Simulation summary

1. ordered Hg0.5Mg0.5Se0.5Te0.5 (R3m), [11-20], [0001] shear strain component = +4.5%: PBE0@PBE computed E_g 1.6 eV
2. NbTi3Si4 (Pmmm): WC DOS within ~0.2 eV of E_F 0.580 states/eV per atom
3. TaWCo6 (P-6m2): PBE (remark: doubtful: it includes the strain energy of another functional's geometry) formation enthalpy -0.1 eV atom⁻¹
4. TaSnTe4, sheet: r²SCAN DOS within ~0.2 eV of E_F 0.286 states/eV per atom
5. Ge2MoCrTe6, sheet, +2% uniaxial strain in its plane, at right angles to a shortest lattice vector: PW91 largest local spin magnetic moment μ_spin 3.348 Bohr magnetons, strain energy per atom 2.698 meV atom⁻¹, in-plane uniaxial stress (+ tensile, − compressive) 0.999 N/m
6. Ba2Mn2Sb2O (P63/mmc), -1% (0001) biaxial strain: MACE-MPA-0 (machine-learned potential) cell volume per atom 29 Å3/atom; vs measured: unstrained Ba2Mn2Sb2O (P63/mmc): volume = 27.50 Å³/atom (diffraction)
7. VMoS5 (I4mm): PBE DOS within ~0.2 eV of E_F 0.675 states/eV per atom
8. PbGe (F-43m), [111] axis strained uniaxially by -1.6%: LDA DOS within ~0.2 eV of E_F 0.161 states/eV per atom, average electron speed at the Fermi level 8.302 10⁵ m/s, strain energy per atom 1.980 meV atom⁻¹, tension-positive uniaxial stress -1.250 GPa
9. KLaZr2O6 (Pmm2): LDA formation enthalpy -3.6 eV atom⁻¹
10. AlBN2 (Pmm2), 6 GPa: r²SCAN m_h* (harmonic average over directions) 1.202 m_e
11. ordered Hf0.5Ti0.5Si (Pmc21), [100] axis strained uniaxially by -2.4%: r²SCAN DOS within ~0.2 eV of E_F 0.270 states/eV per atom
12. ordered Ge1.5Si1.5N4 (R-3m), [0001] axis strained uniaxially by +1.2%: HSE06@PBE computed E_g 3.8 eV
13. Zn4As2S (P4/mmm): PBE cell parameter a 5.200 angstrom, cell length c 5.139 angstrom, mass density 5.299 g/cm^3, ⟨d_NN⟩ 2.574 angstrom
14. Ni3Cu3Sn2 (Pmm2), -0.5% biaxial strain in the (001) plane: MACE-MPA-0 (machine-learned potential) cell volume per atom 14 Å3/atom
15. ordered Ba0.5Sr0.5ZrO3 (Amm2), initial space group Cm: LDA (remark: doubtful: it includes the strain energy of another functional's geometry) formation enthalpy -3.6 eV atom⁻¹
16. BN (boron nitride) (F-43m), [111] axis strained uniaxially by +1.5%: GW (G₀W₀@LDA) computed minimum direct band gap 10.60 eV; vs measured: BN (hexagonal (layered), P63/mmc): smallest direct gap = 6.42 eV (film, 300 K, photocurrent excitation spectroscopy)
17. ordered Mg0.25Zn0.75O (P3m1): LAK computed E_g 1.9 eV; vs measured: Mg0.25Zn0.75O (alloy, wurtzite, P63mc): band gap = 3.8 eV (film, 300 K, optical absorption)
18. Ga3P2As (Cc), -3% biaxial strain in the (001) plane, other dimensions held: PBEsol ⟨d_NN⟩ 2.317 angstrom, min. Ga–1NN distance 2.299 angstrom, largest Ga–ligand distance in the first coordination shell 2.401 angstrom
19. rhombohedral germanium selenide, +1% (0001) biaxial strain: PBEsol computed minimum direct band gap 0.278 eV; vs measured: unstrained GeSe (orthorhombic layered, Pnma): smallest direct gap = 1.21 eV (300 K, photoreflectance)
20. matlockite-type bismuth oxyiodide: PET-OMAD-S+D3(BJ) (machine-learned potential) cell volume per atom 23 Å3/atom; vs measured: volume = 24.16 Å³/atom (diffraction)
21. beta-molybdenum disilicide: LDA C44 152.4 GPa, Voigt-Reuss-Hill Poisson ratio ν_VRH 0.212, polycrystalline P-wave velocity 8.293 km/s, polycrystalline transverse sound velocity 5.014 km/s, Θ_D (elastic) 701.6 K; vs measured: MoSi2 (I4/mmm): Poisson's ratio = 0.15 (single crystal, ultrasonic pulse echo at room temperature), Debye temperature = 759 K (single crystal, from elastic constants, from pulse-echo elastic constants at room temperature)
22. Ge3SSe2 (P-3m1): PBE (remark: doubtful: it includes the strain energy of another functional's geometry) formation enthalpy -0.2 eV atom⁻¹
23. SrNi2S3O9 (P21): PBE+U largest local spin magnetic moment μ_spin 1.810 Bohr magnetons
24. ordered Ga0.75Al0.25N (P-43m): PBEsol cell parameter a 4.466 angstrom, mass density 5.446 g/cm^3, ⟨d_NN⟩ 1.915 angstrom
25. ordered AlSe0.5S0.5, sheet: r²SCAN electron effective mass 0.53 m_e
26. Nb2O5 (niobium pentoxide) (Cmmm): PBE0@PBE computed E_g 4.1 eV; vs measured: Nb2O5 (amorphous): band gap = 3.4 eV
27. antifluorite potassium telluride, [001], [110] shear strain component = +3.6%: PBE lowest zone-center optical phonon frequency (negative if imaginary) 94.66 cm-1, orientationally averaged electronic relative permittivity ε_r,∞ 3.480, directionally averaged long-wavelength refractive index 1.865
28. Rb2PbGeO4 (C2): r²SCAN formation enthalpy -1.6 eV atom⁻¹
29. ordered Ga0.5Al0.5As0.5Sb0.5 (R3m), [0001], [1-100] shear strain component = +6.75%: PBEsol ⟨d_NN⟩ 2.511 angstrom, min. Sb–1NN distance 2.601 angstrom, largest Sb–ligand distance in the first coordination shell 2.647 angstrom
30. ZrNbSiGe (Pmmm): PBEsol DOS within ~0.2 eV of E_F 0.495 states/eV per atom
31. TiMo3S6Se2, sheet, in-plane strain: +1%, biaxial: GFN1-xTB (tight binding) strain energy per atom 1.702 meV atom⁻¹, avg. in-plane σ_2D (tension > 0) 0.781 N/m
32. NbRu (Cmmm): SCAN (remark: doubtful: it includes the strain energy of another functional's geometry) total energy with respect to the P4/mmm structure 155.6 meV atom⁻¹